Computed values

With r²SCAN, we obtain for vysotskite (PdS) in P42/m (at 3 GPa) a V/N of 17 Å³/atom. Measurements on PdS (P42/m) at ambient pressure find a volume of 17.07 Å³/atom (diffraction). With MACE-MPA-0 (machine-learned potential), we obtain for KLaHfTiO6 in Pmm2 a V/N of 13 Å³/atom.